Calculated properties

hexagonal Ba3SbBO3 [P6_3/mmc, no. 194] was studied in r2SCAN+rVV10, where its volume equals 24.4 Å³/atom.
Within r²SCAN, CaNiAl4 [Cmcm] is found to have a volume of 17.4 Å³/atom.
cubic Al3Ga [Pm-3m, no. 221] was studied in r²SCAN, where its volume equals 16.1 Å³/atom.
Within PBEsol, triclinic Sr7CuZr8B16O48 [P1, no. 1] is found to have a volume of 11.8 Å³/atom.
trigonal Al7Ag8HoO16 [P-3m1, no. 164] was studied in r2SCANh, where its volume equals 11.6 Å³/atom.
Within r2SCAN+rVV10, orthorhombic La3GeTe2 [Immm, no. 71] is found to have a volume of 32.9 Å³/atom.
monoclinic CuGa2Se4O12 [P2_1/c, no. 14] was studied in r2SCAN+U+rVV10, where its volume equals 13.5 Å³/atom.
Within r2SCAN+U, Cr2TeO6 [P42/mnm] is found to have a volume of 10.4 Å³/atom. Measurements on it find a volume of 10.35 Å³/atom (diffraction).
rhombohedral BiAsTeSe2 [R3m, no. 160] was studied in rev-vdW-DF2, where its volume equals 27.7 Å³/atom.
orthorhombic InLa3Te6 [Cmc2_1, no. 36] was studied in r²SCAN, where its volume equals 37.4 Å³/atom.
BaSiO3 [P21/c] was studied in r²SCAN, where its volume equals 15.4 Å³/atom.
monoclinic Y3Te4 [C2/m, no. 12] was studied in r2SCAN+rVV10, where its volume equals 32.4 Å³/atom.
Within r2SCAN+rVV10, trigonal GaCu2Sc3 [P-3m1, no. 164] is found to have a volume of 17.4 Å³/atom.
orthorhombic W15HfC16 [Fmm2, no. 42] was studied in r²SCAN, where its volume equals 10.6 Å³/atom.
NaScTe2 [R-3m] was studied in r2SCAN+rVV10, where its volume equals 28.4 Å³/atom.
Within r²SCAN, cubic ZnTb16P15 [Im-3m, no. 229] is found to have a volume of 23.2 Å³/atom.
stannite SnHgCu2Te4 was studied in r²SCAN, where its volume equals 30.5 Å³/atom.
rhombohedral GaSc16Bi15O48 [R3, no. 146] was studied in r2SCANh, where its volume equals 13.4 Å³/atom.
Within PBEsol, CoAl6Sn2 [P-62m] is found to have a volume of 18.0 Å³/atom.
Within r²SCAN, orthorhombic PtMgSi [Pnma, no. 62] is found to have a volume of 16.0 Å³/atom.
Within HSE06, orthorhombic Ta8BiLa7O8N16 [Fmm2, no. 42] is found to have a volume of 13.2 Å³/atom.
Within r2SCAN+rVV10, orthorhombic PdNd2Te3 [Pnma, no. 62] is found to have a volume of 28.1 Å³/atom.
monoclinic FeSiB [C2/m, no. 12] was studied in r²SCAN, where its volume equals 10.0 Å³/atom.
Within r2SCAN+rVV10, rhombohedral SnAgTe2 [R-3m, no. 166] is found to have a volume of 27.2 Å³/atom.
monoclinic Zn8Mn [C2/m, no. 12] was studied in r²SCAN, where its volume equals 15.4 Å³/atom.
rhombohedral Tl2O3 (thallic oxide) [R-3c, no. 167] was studied in r²SCAN, where its volume equals 14.4 Å³/atom. Measurements on Tl2O3 (Ia-3) find a volume of 14.61 Å³/atom (diffraction).
triclinic ZrSr4N4 [P-1, no. 2] was studied in HSE06, where its volume equals 19.7 Å³/atom.
tetragonal In3Hg2Cu3Te8 [P-4, no. 81] was studied in r2SCAN+rVV10, where its volume equals 31.0 Å³/atom.
Within r2SCAN+rVV10, orthorhombic perovskite SZO [Pnma, no. 62] is found to have a volume of 13.8 Å³/atom. In experiments on it, the volume is 13.79 Å³/atom (diffraction).
orthorhombic La3NS3 [Pnma, no. 62] was studied in r2SCAN+D4, where its volume equals 24.0 Å³/atom.
AgHf23N12 [Pmm2] was studied in PBEsol, where its volume equals 15.1 Å³/atom.
hexagonal InNiSc [P-62m, no. 189] was studied in r²SCAN, where its volume equals 17.6 Å³/atom.